DFT results

| Crystal | Symmetry | Functional | Volume per atom [Å³/atom] | measured |
|---|---|---|---|---|
| Mg2ZnCl6 | C2/m | PBE+D3(BJ) | 21.8 | - |
| NbWS3Te | Pmm2 | vdW-DF-cx | 20.3 | - |
| SnSiO4 | I41md | DFT-PBE | 10.4 | - |
| BiSb3Se2Te4 | Pm | PET-OMat-S+D3(BJ) (machine-learned potential) | 30.4 | - |
| D022 NbAl3 | I4/mmm | PET-MAD-S 1.6 (machine-learned potential) | 15.8 | - |
| TiIn | P4/mmm | PET-OMAD-S (machine-learned potential) | 18.4 | - |
| spinel Y2MgS4 | - | DFT-PBEsol | 24.1 | - |
| hexagonal Li3Sb | P63/mmc | RPBE+D3 | 19.1 | volume 19.88 Å³/atom (diffraction) |
| Ti2SnSiO8 | I-4m2 | PBE+U | 11.4 | - |
| CaZnSnSe4 | Aem2 | PET-MAD-S 1.6 (machine-learned potential) | 28.3 | - |
| BN | P-6m2 | rev-vdW-DF2 | 8.9 | BN (F-43m): volume 5.91 Å³/atom (diffraction) |
| Hf3W3Sb2 | R32 | DFT-PBE | 18.9 | - |
| Al2PAs | R3m | MACE-MPA-0 (machine-learned potential) | 21.9 | - |
| eta-AuSn4 | Ccce | PET-OMat-S (machine-learned potential) | 26.4 | AuSn4 (Aea2): volume 24.84 Å³/atom (diffraction) |
| MgCdCu2O4 | Pm | DFT-PBEsol | 12.3 | - |
| BiSbTe3 | R3m | r²SCAN+D4 | 34.1 | - |
| MgZnGeO4 | Imma | SevenNet-l3i5 (machine-learned potential) | 10.6 | - |
| arsenopyrite FeAsS | - | PET-OMat-S (machine-learned potential) | 14.5 | volume 14.62 Å³/atom (diffraction) |
| B19 WIr | - | DFT-PBE | 15.1 | volume 14.78 Å³/atom (diffraction) |
| FeCoPt | P3m1 | DFT-PBEsol | 12.6 | - |
| In2AlGaP3As | Cm | DFT-PBEsol | 23.3 | - |
| PbSe | Cmcm | optB88-vdW | 30.2 | PbSe (Fm-3m): volume 28.45 Å³/atom (120 K, diffraction) |
| AuYS2 | P3m1 | PET-OMAD-S (machine-learned potential) | 23.4 | - |
| NaSrPbLaTi4O12 | P-42m | MACE-MPA-0 (machine-learned potential) | 12.1 | - |